First-principles data

Formula	Space group	Case	Theory	Result	experimental value
hexagonal YCu2	No. 191	-	r²SCAN	net magnetic moment 0.00 μB per atom	-
Li3MoO3F3	R3	-	HSE	computed band gap 5.61 eV	-
tetragonal LiOH	No. 91	-	optB86b-vdW	density 1.70 g/cm³; energy above competing phases -64 meV/atom	LiOH (P4/nmm): density = 1.46 g/cm³ (293 K)
Cr2O3	Pccn	-	r²SCAN+U	formation energy -2.21 eV per atom	Cr2O3 (R-3c): formation enthalpy = -1139.7 kJ/mol (298 K)
tetragonal LiFeP	No. 129	-	r²SCAN+rVV10	density 3.76 g/cm³; energy above competing phases -12 meV/atom; cohesive energy 3.95 eV/atom; states at Fermi level 0.11 per eV per atom	-
Cr2F9	P1	element: Li	r²SCAN+U	mean binding energy of Li in the voids 6.32 eV per atom; mean voltage on filling with Li 6.32 V; swelling on filling with Li 4.7 %; Li atoms taken up per formula unit 1; energy above rivals once filled with Li 12 meV per atom	-
tetragonal Ag2BaGeS4	No. 121	-	HSE	computed band gap 1.69 eV	band gap = 2.12 eV (tetragonal)
orthorhombic LaFeO3	-	-	r²SCAN+rVV10	volume 12.0 Å³ per atom	volume = 12.10 Å³/atom (50 K, diffraction)
Rb2LiInF6	C2/c	-	r²SCAN	net magnetic moment 0.00 μB per atom	-
rhombohedral Ba10N5BrCl4	No. 166	-	HSE	computed band gap 1.90 eV	-
Ba2TaO3N	P4/nmm	-	GGA-PBE	density 7.39 g/cm³; energy above competing phases 43 meV/atom; cohesive energy 6.18 eV/atom	-
monoclinic CsCrSnS4	No. 6	-	r²SCAN+rVV10	formation energy -1.02 eV per atom	-